Computed values

Cl4 K2 Pd1 (P4/mmm), +3.6% biaxial strain in (100), no Poisson relaxation by GGA-PBEsol => electron band mass 1.08 mₑ
PbCaF4 (R-3m) by PET-MAD-S 1.6+D3(BJ) (machine-learned potential) => cell volume per atom 15 Å^3/atom
Li4BaMgSi2 (Pmm2), -1.2% biaxial strain in the (100) plane by MACE-MPA-0 (machine-learned potential) (remark: doubtful: it relaxed to a cell whose proportions differ from the given one's by over 8%) => cell volume per atom 20 Å^3/atom
rock salt RbH (Fm-3m) by GW (G0W0 from PBE) => calculated band gap 5.2 eV [observed: optical gap = 4.91 eV (at an unstated temperature, by optical transmission)]
C3 Si1 (Pmm2), under 8 GPa pressure by PBE+D3(BJ) (remark: doubtful) => b-axis lattice constant 5.685 angstrom
Ba1 Cd1 Cl2 F2 (R-3m) by BLYP => formation enthalpy -2.2 eV atom⁻¹
SnGe3Te4 (Cm), -1.2% biaxial strain in the (001) plane by SCAN => directionally averaged hole effective mass (harmonic mean) 0.143 mₑ, strain energy 0.869 meV atom⁻¹, average in-plane stress (σ_xx + σ_yy)/2 (tensile > 0) 0.025 GPa
Cu1 Ir1 (P-6m2) by MACE-MPA-0 (machine-learned potential) => lowest zone-center optical phonon frequency (negative if imaginary) 105.4 1/cm
ordered Bi₂Se₁.₅S₁.₅, sheet by RPBE (remark: doubtful) => EA 3.8 eV
cubic CsPbBr3 (Pm-3m) by DFT-LDA => electron band mass 0.20 mₑ
ordered LiTa₀.₅Nb₀.₅O₃ (R-3) by DFT-LDA => directionally averaged hole effective mass (harmonic mean) 1.711 mₑ
Al5 Co1 Ti1 W1 (P4/mmm) by SevenNet-l3i5 (machine-learned potential) => cell volume per atom 15 Å^3/atom